a hydrogen-like model (on r²SCAN+rVV10's band mass) predicts that arsenic on the germanium site (As_Ge) in tetragonal Ga4GeSb2Te (space group I-42m) (remark: a hydrogen-like estimate) has a deepest defect level from the nearest band edge (HSE06) of 0.01 eV and a HSE06 donor transition level of the dopant below the conduction-band minimum of 0.01 eV.
DFT (r2SCAN) predicts that interstitial O in Hf2GaSb3 (space group P-4m2) has a binding energy (BE) of one additional O atom of 2.66 eV, an effective volume of one added oxygen atom of 12.9 Å3 and a ΔM_tot of the cell on adding one O atom of 0.00 μ_B.
DFT (r2SCAN) predicts that the (112) surface of TaIr2Zn (space group I4/mmm) has a non-dissociative CH4 adsorption energy with the r2SCAN functional of -0.20 eV.
r²SCAN+U gives the (001) face of monoclinic Na4Mn2Si3O10 (space group C2/c) a specific surface energy of 0.36 J/m2.
DFT (r2SCAN) gives MgFe2PdO6 (space group R3) an average volume per atom of 10.3 Å³/atom.
DFT (r2SCAN) predicts that α-magnesium silver antimonide has an average volume per atom of 22.4 Å³/atom. Measurements on MgAgSb (I-4c2) find a volume of 22.27 Å³/atom (diffraction).
DFT (r2SCAN) gives Hf2In3C4 (space group P63/mmc) an E_f of 0.23 eV/atom.
RPA, on RPBE's structures predicts that the (001) face of orthorhombic TbThNi2 (space group Amm2) has a CO adsorption energy E_ads calculated within the random-phase approximation (RPA) of -1.86 eV.